First-principles data

## AlNiFePt (space group F-43m, #216)
PBEsol results
D(E) averaged from about 0.2 eV below to about 0.2 eV above EF: 1.016 states/eV per atom
mean magnitude of the group velocity on the Fermi surface: 2.768 10⁵ m/s
electron spin polarization in an energy window around EF: -57.32 %
highest spin moment of any atom: 2.860 Bohr magnetons

## Ta3NbP4 (space group Pm, #6), +2.4% uniaxial strain along [100]
PBE results
longest Nb bond length in the first coordination shell: 2.688 Å
mean lateral strain ε_lat: -0.796 %

## bcc Ga (space group Im-3m, #229)
PBE results
remark: doubtful
atomic volume: 19.2 Å³ per atom
experiment: Ga (Cmcm): volume = 18.68 Å³/atom (257 K, diffraction)

## Zn3In2GeO8 (space group Cm)
mBJ results
me*: 0.34 mₑ

## CoNi2Si (space group Fm-3m)
PBEsol results
D(E) averaged from about 0.2 eV below to about 0.2 eV above EF: 1.266 states/eV per atom
mean magnitude of the group velocity on the Fermi surface: 2.166 10⁵ m/s
electron spin polarization in an energy window around EF: -56.50 %
highest spin moment of any atom: 1.196 Bohr magnetons

## Mn2VLi6F18 (space group P321, #150)
PBE+U results
highest spin moment of any atom: 2.970 Bohr magnetons

## InPS4 (space group I-4, #82), +1.5% biaxial strain in the (100) plane
HSE06@PBE results
calculated lowest direct bandgap: 3.495 eV
experiment: unstrained InPS4 (I-4): band gap = 3.44 eV

## ZrRb4Se4 (space group P-43m, #215)
PBE results
remark: doubtful: it includes the strain energy of another functional's geometry
E_form: -1.23 eV per atom

## VSTe, two-dimensional (2D) nanosheet
PBE results
remark: doubtful
D(E) averaged from about 0.2 eV below to about 0.2 eV above EF: 0.620 states/eV per atom
electron spin polarization in an energy window around EF: 72.40 %

## VMnS3 (space group C2/m, #12)
rev-vdW-DF2 results
net spin moment: 0.00 μB per atom

## TiNbRu4Al2 (space group P4/mmm), +1% biaxial strain in the (001) plane
r²SCAN results
D(E) averaged from about 0.2 eV below to about 0.2 eV above EF: 0.616 states/eV per atom
energy difference ΔE with respect to the unstrained lattice: 3.513 meV per atom
mean in-plane stress (negative in compression): 4.150 GPa

## AlScBi2O6 (space group P4/mmm, #123)
revPBE results
atomic volume: 12.5 Å³ per atom

## rock salt ZnS (space group Fm-3m, #225)
MACE-MPA-0 (machine-learned potential) results
Voigt–Reuss–Hill shear modulus: 46.26 GPa
modulus of elasticity (Hill average): 117.3 GPa
second-order elastic constant C11: 131.4 GPa
second-order elastic constant C12: 61.01 GPa
second-order elastic constant C44: 55.52 GPa
polycrystalline Poisson's ratio ν (Hill average): 0.269
experiment: ZnS (F-43m): shear modulus = 31.5 GPa (295 K, Voigt-Reuss-Hill average of measured elastic constants); ZnS (phase not stated): Young's modulus = 75 GPa (polycrystal, CVD), Poisson's ratio = 0.3

## ReW3S8 (space group Pmm2, #25), -2.4% uniaxial strain along [001]
PBE+D3(BJ) results
a: 3.162 Å
unit cell dimension b: 12.14 Å
lattice constant c: 5.327 Å
ρ: 8.071 g cm⁻³
⟨dNN⟩: 2.388 Å
shortest S nearest-neighbour distance: 2.365 Å

## AlIn3PAs3 (space group P3m1, #156)
PBEsol results
atomic volume: 26.1 Å³ per atom

## Ni3Pt3Mn2 (space group P4mm, #99)
PBEsol results
atomic volume: 12.8 Å³ per atom

## ZnNaP (space group P4/nmm, #129)
HSEsol results
calculated energy gap: 1.75 eV

## GeBiSbTe4 (space group R3m), +0.8% uniaxial strain along [1-100]
rev-vdW-DF2 results
energy difference ΔE with respect to the unstrained lattice: 0.254 meV per atom
σ (uniaxial, tension positive): 0.383 GPa

## ZnSn3O4, two-dimensional (2D) nanosheet, +1.5% biaxial strain in its plane
PBEsol results
me*: 0.60 mₑ

## Cu2AgCo (space group P2/m, #10)
PET-OMat-S (machine-learned potential) results
bulk elastic modulus: 131 GPa

## 3R-MoSe2
rev-vdW-DF2 results
a: 3.306 Å
lattice constant c: 19.55 Å
ρ: 6.839 g cm⁻³
⟨dNN⟩: 2.537 Å
experiment: a = 3.292, c = 19.392 Å (3-layer polytype, powder); MoSe2 (2H, P63/mmc): density = 6.9 g/cm³

## SnO2 (space group Fddd, #70)
PBEsol results
atomic volume: 22.9 Å³ per atom
experiment: SnO2 (P42/mnm): volume = 11.92 Å³/atom (diffraction)

## SnHfSr2O6 (space group P4/mmm, #123)
r²SCAN results
calculated lowest direct bandgap: 4.474 eV

## NdEuLi2Si3 (space group Cmcm, #63)
PBE+U results
E_form: -0.51 eV per atom